When KFe2SbO5 [P3] is calculated with r²SCAN+U, the volume is 15.4 Å³/atom.
We ran r2SCAN on Sn3Co4Zr3 [No. 44] and found that its net magnetic moment is 0.00 μB/atom.
We ran HSE06 under pressure (with r²SCAN's cells and pressures) on NaCsTe [No. 129] and found that its HSE06 gap's slope with the logarithm of the volume is -3.10 eV and its least direct HSE06 gap's slope with the logarithm of the volume is -3.49 eV.
We ran derived from a Pourbaix diagram (r²SCAN, with tabulated energies of ions and oxides) on NiSbSe [P213] and found that its largest driving force per Ni atom to decompose in water at pH 0 from −0.2 to 0.2 V is 0.84 eV.
When CrAc2H6 [No. 225] is calculated with r2SCAN, the density is 7.48 g/cm³, the energy above competing phases is 154 meV/atom and the cohesive energy is 3.17 eV/atom.
We ran PET-OMat, harmonic (on a structure that the potential relaxed and DFT didn't) on Pt4La7As6 [No. 166] and found that its lowest optical phonon at Γ (negative if imaginary) by a learned potential is 26 cm⁻¹, its highest phonon at Γ without the LO shift by a learned potential is 186 cm⁻¹, its lowest phonon among the waves that double the cell (negative if imaginary) by a learned potential is 13 cm⁻¹, its most imaginary phonon (negative, or 0 if there is none) by a learned potential is 0 cm⁻¹, its top of the phonon spectrum by a learned potential is 219 cm⁻¹ and its mean phonon frequency by a learned potential is 111 cm⁻¹.
When AuTm3N [No. 221] is calculated with r2SCAN, the formation energy is -1.19 eV/atom.
We ran r2SCAN on FeLaO4 [No. 141] and found that its formation energy is -2.28 eV/atom.
When IrCs2F6 [No. 164] is calculated with r2SCAN, the density is 5.65 g/cm³, the energy above competing phases is -61 meV/atom and the cohesive energy is 3.98 eV/atom.
We ran HSEsol on ScHS [No. 187] and found that its volume is 12.0 Å³/atom.
We ran PBE on Li4BO2I3 [No. 1] and found that its net magnetic moment is 0.00 μB/atom.
We ran r2SCAN on FeCuF4 [No. 140] and found that its formation energy is -2.09 eV/atom.
When IrNaGe4 [No. 140] is calculated with r2SCAN, the density is 6.89 g/cm³, the energy above competing phases is 77 meV/atom, the cohesive energy is 4.08 eV/atom and the states at Fermi level is 0.17 per eV per atom.
We ran PBE on NaHgOBr [Pmma] and found that its formation energy is -0.97 eV/atom.
We ran r2SCAN on U2BC [No. 12] and found that its net magnetic moment is 0.00 μB/atom.
We ran r2SCAN on Be2(SO4)F2 [Fdd2] and found that its density is 2.38 g/cm³, its energy above competing phases is 3 meV/atom and its cohesive energy is 5.11 eV/atom.
We ran HSE06, on r²SCAN's cells on CsRbTe [Pnma] and found that its HSE06 gap's slope with pressure is 249.4 meV per GPa.
When FeO2H2F [No. 9] is calculated with HSE06, the calculated least direct gap is 4.07 eV.
We ran optB86b-vdW on TlF [R-3c] and found that its volume is 23.9 Å³/atom. Experiment gives TlF (Pma2) a volume of 21.63 Å³/atom (diffraction).
We ran r²SCAN+rVV10 on BaSbN [No. 62] and found that its density is 5.93 g/cm³ and its cohesive energy is 3.86 eV/atom.
We ran HSE06 on Sr2PbP2O8 [No. 166] and found that its calculated band gap is 5.91 eV.
We ran r2SCAN on Cs2CdPdBr6 [Fm-3m] and found that its volume is 32.1 Å³/atom.
When Mn2O3 [No. 73] (double counting: following, kelvin: 600) is calculated with PBEsol+DMFT at 600 K, the magnetic ions' share of the states at the poorer edge of that gap is 65 %.
When AlPtMn [No. 194] is calculated with r²SCAN, from the elastic constants, the longitudinal sound speed of a polycrystal is 4.69 km/s, the shear sound speed of a polycrystal is 2.30 km/s and the Debye temperature from the elastic constants is 308 K.
When CaCuSi [P63/mmc] is calculated with PBE, the volume is 20.3 Å³/atom.
We ran r²SCAN+rVV10 on CoNaCsI4 [No. 62] and found that its largest atomic moment is 2.45 μB, its magnetisation is 0.00 T and its lead of parallel spins over the best other order is -1 meV per magnetic atom.
We ran r²SCAN+rVV10 on HgRuBr2F4 [C2/m] and found that its volume is 17.6 Å³/atom.
We ran r2SCAN on SnCu3S5 [No. 160] and found that its net magnetic moment is 0.00 μB/atom.
When BiRhTh [No. 216] is calculated with PBE, the volume is 26.4 Å³/atom.
We ran DD-r²SCANH with spin-orbit coupling on TaLuPb2O6 [No. 225] and found that its calculated band gap is 3.51 eV.
When PdMnRb2Cl6 [No. 123] is calculated with r²SCAN+U, the density is 3.60 g/cm³, the energy above competing phases is 16 meV/atom and the states at Fermi level is 0.08 per eV per atom.
We ran r2SCAN on VUB4 [No. 55] (remark: the magnetic order is undecided) and found that its net magnetic moment is 0.33 μB/atom.